Lattice constant c, by material and method

### SrGe3 (I4/mmm)
| source | value | notes |
|---|---|---|
| experiment | 12.062 Å | 293 K, synchrotron powder XRD |
| experiment | 12.056 Å | - |
| r²SCAN | 12.18 Å | calculated |

### ScSi2 (P6/mmm)
| source | value | notes |
|---|---|---|
| experiment | 3.879 Å | diffraction |
| experiment | 3.87 Å | diffraction |
| r²SCAN | 3.648 Å | calculated |
| PBEsol | 3.56 Å | calculated |

### LaCoPO (P4/nmm)
| source | value | notes |
|---|---|---|
| experiment | 8.368 Å | 295 K, powder XRD |
| experiment | 8.379 Å | powder |
| experiment | 8.365 Å | 295 K, powder XRD |
| PBEsol | 8.336 Å | calculated |

### Ba3CoTa2O9 (P-3m1)
| source | value | notes |
|---|---|---|
| experiment | 7.091 Å | hexagonal (trigonal) triple perovskite, 300 K, powder XRD |
| r²SCAN | 7.098 Å | calculated |
| PBEsol | 7.044 Å | calculated |

### 3R-TaS2
| source | value | notes |
|---|---|---|
| experiment | 17.9 Å | 3R |
| r2SCAN+D3(BJ) | 18.3 Å | calculated |
| PBE+D3(BJ) | 17.86 Å | calculated |

### Cs3CoBr5 (I4/mcm)
| source | value | notes |
|---|---|---|
| experiment | 15.163 Å | tetragonal, Cs3CoCl5 type |
| PBE | 15.3 Å | calculated |
| r²SCAN | 15.2 Å | calculated |

### V4AlC3 MAX phase
| source | value | notes |
|---|---|---|
| experiment | 22.74 Å | - |
| PBE | 22.79 Å | calculated |

### 1T-VS2 (P-3m1)
| source | value | notes |
|---|---|---|
| experiment | 5.755 Å | octahedral coordination |
| rVV10 | 5.817 Å | calculated |
| r2SCAN+rVV10 | 5.749 Å | calculated |
| r2SCAN+D3(BJ) | 5.704 Å | calculated |